{"formula": "MgNb2O6", "sg": "P21/c", "xc": "r2SCAN", "mean atomic volume [Å³/atom]": 11.5, "experimental value": "MgNb2O6 (Pbcn): volume = 11.31 Å³/atom (diffraction)"}
{"formula": "ordered Hf0.5Zr0.5C", "sg": "R-3m, No. 166", "xc": "r2SCAN", "mean atomic volume [Å³/atom]": 12.8}
{"formula": "Ti2Ta2C3", "sg": "R-3m", "xc": "r2SCAN", "mean atomic volume [Å³/atom]": 11.7}
{"formula": "YZr5N6", "sg": "C2/m, No. 12", "xc": "r²SCAN+rVV10", "mean atomic volume [Å³/atom]": 12.3}
{"formula": "Ba3CrO6", "sg": "Cmc2_1, No. 36", "xc": "r2SCAN", "mean atomic volume [Å³/atom]": 20.2}
{"formula": "Ag2HgSnS4", "sg": "Pmn21", "xc": "HSE06+D3", "mean atomic volume [Å³/atom]": 23.8}
{"formula": "Ti3WMo2B4", "sg": "Pm, No. 6", "xc": "r2SCAN", "mean atomic volume [Å³/atom]": 11.4}
{"formula": "Al2Si2O7", "sg": "C2/c", "xc": "r²SCAN+rVV10", "mean atomic volume [Å³/atom]": 10.4}
{"formula": "BaSrNi", "sg": "C2/m, No. 12", "xc": "r2SCAN", "mean atomic volume [Å³/atom]": 41.1}
{"formula": "Al15Sn8NbO32", "sg": "P1, No. 1", "xc": "r2SCAN", "mean atomic volume [Å³/atom]": 14.2}
{"formula": "Zn16SnSi7O32", "sg": "I-4, No. 82", "xc": "r²SCANh", "mean atomic volume [Å³/atom]": 11.5}
{"formula": "BaZr4S8", "sg": "R-3m", "xc": "r2SCAN", "mean atomic volume [Å³/atom]": 27.1}
{"formula": "aluminium titanate", "sg": "Cmc2_1, No. 36", "xc": "r²SCAN+U", "mean atomic volume [Å³/atom]": 10.2}
{"formula": "SD-Li2PO2N", "xc": "HSE06+D3", "mean atomic volume [Å³/atom]": 9.1}
{"formula": "TlTaO3", "sg": "C2/m, No. 12", "xc": "HSE06", "mean atomic volume [Å³/atom]": 17.2}
{"formula": "ZrMoO5", "sg": "C2/c", "xc": "HSE06", "mean atomic volume [Å³/atom]": 17.4}